We ran DFT-HSE06 on TaRhSr$_{2}$O$_{6}$ (P2$_{1}$/c) and found that its calculated lowest direct bandgap is 3.12 eV and its calculated band gap in the presence of spin-orbit coupling is 3.08 eV.

When In7Ga8Al16IrO48 (P1) is calculated with DFT-HSE06, the calculated band gap is 2.73 eV.

We ran r²SCAN+rVV10 on HgMgS$_{2}$ (I$\bar{4}$2d) and found that its formation energy per atom is -0.92 eV atom⁻¹.

When LiGdMg$_{2}$B$_{8}$F$_{32}$ (C2/m) is calculated with r²SCAN+rVV10, the bulk modulus K is 24 GPa.

We ran DFT-HSE06 on Cu$_{2}$GeS$_{3}$ (Imm2) and found that its formation energy per atom is -0.43 eV atom⁻¹. Measurements on Cu2GeS3 (Cc) find a formation enthalpy of -226 kJ/mol (298 K, EMF).

When ZnGeN2 (P-62m) is calculated with DFT-r2SCAN, the average volume per atom is 13.7 Å³/atom. Experimentally, ZnGeN2 (Pna21) has a volume of 11.40 Å³/atom (diffraction).

We ran optB86b-vdW on SnO (Cmcm) and found that its total magnetic moment per atom is 0.00 μB per atom.

We ran DFT-r2SCAN on Rh$_{3}$HfB (Pm$\bar{3}$m) and found that its average volume per atom is 13.8 Å³/atom.

We ran r²SCAN+rVV10 on the (10$\bar{1}$) facet of CdAg$_{2}$SiO$_{4}$ (Pc) (remark: may be polar) and found that its surface formation energy is 0.96 J/m².

When ZnNi(CN)4 (P42/mcm) (no spin) is calculated with DFT-r2SCAN, the formation energy per atom is 0.17 eV atom⁻¹.

We ran r²SCAN+rVV10 on Ga$_{4}$Sb$_{3}$As (I$\bar{4}$2m) and found that its calculated density is 5.55 g cm⁻³, its decomposition energy (negative if stable) is 15 meV per atom and its cohesive energy is 3.18 eV atom⁻¹.

When the (061) facet of Sn$_{3}$Ga$_{5}$In$_{7}$Zr$_{5}$ (Cccm) is calculated with DFT-r2SCAN, the surface formation energy is 1.03 J/m².

When Zr2Cu2GeSi (I4mm) (ion: Cu, by: vacancy, directions: 1) is calculated with r²SCAN (on a learned potential's structures, which DFT didn't relax again where its forces were small, with any size correction from that potential's own relaxations), the migration energy for vacancy-mediated Cu diffusion along the most favorable pathway is 1.15 eV.

We ran r²SCAN+U+rVV10 on VO$_{5}$S (Cc) and found that its calculated density is 3.40 g cm⁻³ and its decomposition energy (negative if stable) is -33 meV per atom. Experimentally, VO5S (α, P4/n) has a density of 3.36 g/cm³ (powder, X-ray density).

We ran DFT-HSE06 on SnCa$_{2}$ (Pnma) and found that its calculated lowest direct bandgap is 0.24 eV and its calculated band gap in the presence of spin-orbit coupling is 0.22 eV. Experimentally, it has a band gap of 0.9 eV (298 K, from conductivity slope or optical absorption edge, not stated which).

We ran DFT-HSE06 on W$_{3}$ZrSr$_{2}$Ba$_{2}$O$_{6}$N$_{6}$ (R$\bar{3}$m) and found that its calculated lowest direct bandgap is 0.21 eV and its calculated band gap in the presence of spin-orbit coupling is 0.05 eV.

We ran r²SCAN+rVV10 on As$_{2}$O$_{3}$ (Pccn) and found that its calculated density is 4.34 g cm⁻³, its decomposition energy (negative if stable) is 53 meV per atom and its cohesive energy is 4.15 eV atom⁻¹. In experiments on As2O3 (cubic, Fd-3m), the density is 3.87 g/cm³. In experiments on As2O3 (phase not stated), the cohesive energy is 4.16 eV per atom (heats of formation).

We ran DFT-r2SCAN on Pd2GeSi (Pmc21) and found that its average volume per atom is 15.5 Å³/atom.

We ran DFT-HSE06 on InPF6 (R-3) and found that its calculated lowest direct bandgap is 5.94 eV and its calculated band gap in the presence of spin-orbit coupling is 5.82 eV.

We ran DFT-r2SCAN on the (010) facet of MgSi$_{2}$O$_{5}$ (Pbam) and found that its surface formation energy is 0.29 J/m².

We ran r²SCAN+rVV10 on Ga$_{5}$BeMg$_{9}$Cu$_{4}$LiTe$_{20}$ (I$\bar{4}$) and found that its total magnetic moment per atom is 0.00 μB per atom.

We ran DFT-HSE06 on DySF (P4/nmm) (remark: 4f levels left out) and found that its calculated lowest direct bandgap is 2.16 eV.

We ran DFT-r2SCAN on hingganite-(Y) (YBeSiO$_{5}$H) and found that its bulk modulus K is 124 GPa.

We ran DFT-r2SCAN on Pt$_{2}$Ni$_{6}$Fe (C2/m) and found that its calculated density is 12.39 g cm⁻³, its decomposition energy (negative if stable) is 26 meV per atom, its cohesive energy is 4.98 eV atom⁻¹ and its N(E$_{F}$) is 0.85 per eV per atom.

When RuPtSbTe$_{3}$ (P2$_{1}$) is calculated with r²SCAN+rVV10, the total magnetic moment per atom is 0.00 μB per atom.

When BeCa$_{2}$P$_{2}$ (Ibam) is calculated with r²SCAN+rVV10, the average volume per atom is 19.9 Å³/atom.

When Ta$_{13}$O$_{33}$ (C2) is calculated with DFT-r2SCAN, the formation energy per atom is -3.03 eV atom⁻¹.

We ran DFT-r2SCAN on TlCaN (P4/nmm) and found that its total magnetic moment per atom is 0.00 μB per atom.

When Zn$_{4}$P$_{6}$N$_{12}$S (I$\bar{4}$3m) is calculated with DFT-r2SCAN, the bulk modulus K is 165 GPa.

We ran DFT-HSE06 on wurtzite ZnO (P63mc) and found that its calculated band gap is 2.53 eV. Experimentally, it has a band gap of 3.2 eV (300 K).

When the (010) facet of AlGaO$_{3}$ (Pna2$_{1}$) is calculated with DFT-r2SCAN, the surface formation energy is 1.75 J/m².

We ran DFT-r2SCAN on the (102) facet of Ta$_{2}$BaSe$_{4}$ (Pbcm) and found that its surface formation energy is 0.65 J/m².